Lu2MgS4 (Fd-3m): theory against experiment

### Lattice constant a
| source | value | notes |
|---|---|---|
| experiment | 10.949 Å | diffraction |
| experiment | 10.95 Å | spinel |
| PBEsol | 10.86 Å | calculated |

### Volume
| source | value | notes |
|---|---|---|
| experiment | 23.44 Å³/atom | diffraction |
| PET-OMAD-S (machine-learned potential) | 22.92 Å³/atom | calculated |
| PBE+D3(BJ) | 23.14 Å³/atom | calculated |
| PBE | 23.8 Å³/atom | calculated |
| HSEsol | 23.07 Å³/atom | calculated |
| r2SCAN | 23.44 Å³/atom | calculated |
| PBEsol | 22.87 Å³/atom | calculated |
| HSE06 | 23.62 Å³/atom | calculated |
| PET-OMat-S (machine-learned potential) | 23.71 Å³/atom | calculated |
| r²SCAN0 | 23.46 Å³/atom | calculated |
| SevenNet-l3i5 (machine-learned potential) | 23.78 Å³/atom | calculated |
| r²SCAN+rVV10 | 23.19 Å³/atom | calculated |